Computed values

gamma-magnesium hydride [No. 60], -1% equibiaxial strain in (001) | TPSS | calculated smallest direct gap: 4.281 eV
MgZnO₂ [No. 156] | HSE06@PBE | calculated smallest direct gap: 3.292 eV; vs measured: MgZnO2 (alloy, P63mc): band gap = 4.5 eV (film)
yttrium tantalate [No. 65] | r²SCAN0 | calculated smallest direct gap: 5.284 eV; vs measured: YTaO4 (C2/c): band gap = 5.0 eV (transmittance)
magnesium germanium nitride [No. 160] | hybrid DFT (HSE06) | calculated smallest direct gap: 1.250 eV; vs measured: MgGeN2 (Pna21): band gap = 4.28 eV (film, optical transmittance)
Si₂GeSn [No. 160], [112̄0] axis strained uniaxially by -1% | DFT (r2SCAN) (remark: doubtful: the gap is so narrow that the bands may be crossed or inverted) | calculated smallest direct gap: 0.238 eV
SiGe [No. 156] | DFT (PBEsol) | calculated smallest direct gap: 0.435 eV
Pb₂ZrSnO₆ [No. 123] | HSE06@PBE | calculated smallest direct gap: 3.573 eV
KLaTi₂O₆ [No. 123], [100] axis strained uniaxially by -1.5% | DFT-LDA | calculated smallest direct gap: 2.031 eV
V₂Mo₂O₁₁ [No. 166] | PBE+D3(BJ) | calculated smallest direct gap: 0.746 eV
zinc-blende aluminium phosphide, +2.25% equibiaxial strain in (001), other strain components zero | DFT (PBE) | calculated smallest direct gap: 2.631 eV; vs measured: unstrained AlP (F-43m): smallest direct gap = 3.62 eV
MgCdGa₄O₈ [No. 216], -2% equibiaxial strain in (001) | HSE06@PBE | calculated smallest direct gap: 3.675 eV
La2BiAlO6 [P-6m2], on the lattice of La2YAlO6 | optB88-vdW | calculated smallest direct gap: 2.767 eV